First-principles data

formula  space group  case  theory  remark  result  measured
WPt2  Immm  -  EAM (force field)  without LO-TO splitting  highest-frequency Γ mode without LO–TO splitting 135 cm⁻¹  -
Cu2HgPbS2Se2  Fmm2, #42  -  r²SCAN  -  formation enthalpy -0.29 eV atom⁻¹  -
CdAu2Sn  Pm  -  PBEsol  -  density of states within about 0.2 eV of the Fermi energy 0.316 states/eV per atom; mean carrier speed at the Fermi energy 9.422 10⁵ m/s; polycrystalline shear modulus in the Voigt-Reuss-Hill approximation 20.96 GPa; Young's modulus (Voigt–Reuss–Hill average) 58.50 GPa; unscreened plasma energy averaged over polarisation directions 6.871 eV; mean ρ_0 × λ over crystal directions 11.57 10⁻¹⁶ Ω m²  -
Ti3GaN (titanium gallium nitride)  P4/mbm, #127  -  PBEsol  -  V/N 13.4 Å3/atom  -
Rb2Li2TeSe  Imma, #74  +1% uniaxial strain along [001]  r²SCAN  -  low-frequency dielectric constant 8.5  -
HfCo2ZnGe2 (hafnium cobalt zinc germanide)  P-3m1, #164  -  vdW-DF2  -  V/N 15.5 Å3/atom  -
Co3NCl2I  Pm, #6  -  r2SCAN+rVV10  -  largest atomic spin magnetic moment 1.669 μB  -
CsLaS2 (cesium lanthanum sulfide)  R3m, #160  -  TM  -  V/N 32.1 Å3/atom  -
Li2LaAlTe4 (lithium lanthanum aluminum telluride)  P2/m, #10  -  PET-MAD-S 1.6 (machine-learned potential)  -  formation enthalpy -1.10 eV atom⁻¹  -
AuCu3Zn4 intermetallic  P4/mmm, #123  -  PET-OMat-S (machine-learned potential)  without LO-TO splitting  highest-frequency Γ mode without LO–TO splitting 198 cm⁻¹  -
Pb3CdTe4 (lead cadmium telluride)  Pmmm, #47  -1% biaxial strain in the (001) plane  PBEsol  without LO-TO splitting  highest-frequency Γ mode without LO–TO splitting 115 cm⁻¹  -
Cu2SiS3  Imm2, #44  -  PBEsol  -  incompressibility 94 GPa  -
SrNiAuZn  R3m  -  PBEsol  -  V/N 21.0 Å3/atom  -
Be2CuGaSe4 (beryllium copper gallium selenide)  I-42m, #121  -  LDA  -  theoretical lowest direct band-gap energy E_dir 1.399 eV  -
ordered W0.5Mo0.5O2  Cmmm, #65  -2.25% uniaxial strain along [001], other dimensions held  r2SCAN-L  -  density of states within about 0.2 eV of the Fermi energy 0.278 states/eV per atom; σ (uniaxial, tension positive) -11.35 GPa  -
zinc-blende beryllium selenide  F-43m, #216  +1.12% shear strain between [001] and [110]  DSH  -  theoretical band gap E_g 3.92 eV  unstrained BeSe (F-43m): band gap = 4.2 eV
Cd3Mg2STe4  R3m, #160  -  HSE06  -  theoretical lowest direct band-gap energy E_dir 1.313 eV; harmonic average of the effective mass of holes over crystal directions 0.345 m_0  -
Cu2GaAlTe2Se2  C2, #5  -  HLE16  -  conduction-band effective mass 0.19 m_0  -
ordered Zn0.6Hg0.4Te  R3m, #160  -  PBEsol  without LO-TO splitting  highest-frequency Γ mode without LO–TO splitting 191 cm⁻¹  -
TiNbMo2 intermetallic  Pm, #6  -  PBEsol  -  V/N 15.9 Å3/atom  -
Pt2CuIn intermetallic  Pmmm, #47  -  HISS+SOC  -  theoretical band gap E_g 0.00 eV  -
LiNbO3-type zinc metatitanate  R3c, #161  -  r²SCAN  -  low-frequency dielectric constant 33.6  ZnTiO3 (R-3): static permittivity = 19 (ceramic, at 10 GHz)
Be2PbS3 (beryllium lead sulfide)  P-3m1, #164  -  PBEsol  -  lowest zone-center optical phonon frequency (negative if imaginary) -202.3 cm⁻¹  -
LaTi2Mn3  P4/mmm  -  PBEsol  -  C13 64.18 GPa; C33 96.77 GPa; C44 22.90 GPa; largest atomic spin magnetic moment 2.445 μB; ν_H 0.334; polycrystalline longitudinal elastic wave velocity v_l 4.337 km s⁻¹  -
InB2P3  P3m1  -  PBEsol  -  formation enthalpy -0.08 eV atom⁻¹  -
Ba3As2O8  R-3m  -  r2SCAN+D3(BJ)  -  low-frequency dielectric constant 17.4  -
TiPd5Sb (titanium palladium antimonide)  P4/mmm, #123  -  PBEsol  -  V/N 16.4 Å3/atom  -
Nb2WMo  Fm-3m  -  optB86b-vdW  -  density of states within about 0.2 eV of the Fermi energy 0.587 states/eV per atom; mean carrier speed at the Fermi energy 8.144 10⁵ m/s  -
Ag2GeS3  Cmc2_1, #36  -  PBEsol  -  unit cell dimension a 11.68 Å; b 6.894 Å; lattice parameter c 6.433 Å; crystallographic density D_x 4.932 g cm⁻³; average nearest-neighbor distance 2.305 Å  a = 11.791, b = 7.079, c = 6.344 Å (diffraction, on the paper's own axes), density = 4.828 g/cm³ (orthorhombic, calculated from lattice parameters, X-ray)
Y2PtAl3 intermetallic  R-3m, #166  -  PBEsol  -  lowest zone-center optical phonon frequency (negative if imaginary) 94.48 cm⁻¹; e-ph resistivity at 300 K (I ∥ ab) 26.90 uOhm cm; phonon-limited electrical resistivity ρ_c at 300 K 19.12 uOhm cm; e-ph coupling constant 0.314; electron mean free path (EMFP) at 300 K 6.747 nm  -
In2GaAsPSb  P1, #1  -  r²SCAN  -  Γ-point frequency of the computational cell's topmost phonon branch 339.3 cm⁻¹; enthalpy of mixing ΔH_mix from the Cm end members In2GaAs2Sb and In2GaP2Sb -4.100 meV per atom  -
NaIn2Br3  Immm  -  r²SCAN  -  theoretical lowest direct band-gap energy E_dir 2.004 eV  -